DFT results

Crystal; Space group; Case; Theory; Remark; top zone-centre optical mode [1/cm]; experiment
zinc-blende BP; F-43m; -; PBE+D3(BJ); without LO-TO splitting; 821; highest zone-centre phonon = 794 cm⁻¹ (zinc blende, 300 K, Raman scattering)
tetragonal lead titanium oxide; P4mm, no. 99; -; PBE; without LO-TO splitting; 749; highest zone-centre phonon = 626.8 cm⁻¹ (tetragonal perovskite, ceramic, 300 K, unpolarised Raman)
2H-Si0.5Ge0.5; -; under biaxial strain of +2.4% in the (0001) plane; Tersoff (force field); without LO-TO splitting; 435; Si0.5Ge0.5 (diamond-type random alloy, Fd-3m): highest zone-centre phonon = 490 cm⁻¹ (film, 300 K, Raman scattering)
half-Heusler SnPdHf; F-43m, no. 216; -; PBEsol; without LO-TO splitting; 193; -
RbCuH2O2; C2; -; MACE-MPA-0+D3(BJ) (machine-learned potential); without LO-TO splitting; 3542; -
MgSc2GeO6; P4/mmm; -; MACE-MPA-0 (machine-learned potential); without LO-TO splitting; 916; -
WZrN; P3m1, no. 156; -; PBE; without LO-TO splitting; 538; -
LiBiZr2O6; Pmm2; -; MACE-MPA-0+D3(BJ) (machine-learned potential); without LO-TO splitting; 766; -
Cd2RbAsSe; I-4m2, no. 119; -; PBE; without LO-TO splitting; 185; -
1T-vanadium(IV) sulfide; P-3m1, no. 164; cell parameters taken from TaS2; vdW-DF-C09; without LO-TO splitting; 367; unstrained VS2 (P-3m1): highest zone-centre phonon = 390 cm⁻¹ (powder, 5 K, far-infrared absorption in a CsI pellet)
RbGeBrI2; Cm; +3.6% uniaxial strain along [001]; PBEsol; without LO-TO splitting; 178; -
hexagonal tungsten mononitride; P-6m2, no. 187; -; PBE; without LO-TO splitting; 458; -